At the PET-OMAD-S (machine-learned potential) level, Nb5Si3 (I4/mcm) (-1.5% uniaxial strain along [100]) shows an average volume per atom of 15.7 A^3/atom. Experimentally, unstrained Nb5Si3 (I4/mcm) has a volume of 15.91 Å³/atom (diffraction). At the DFT-PBEsol level, CaH$_2$ (Fm$\bar{3}$m) (-1% biaxial strain in the (001) plane) shows an average volume per atom of 12.7 A^3/atom. In the lab, unstrained CaH2 (Pnma) shows a volume of 12.23 Å³/atom (293 K, diffraction).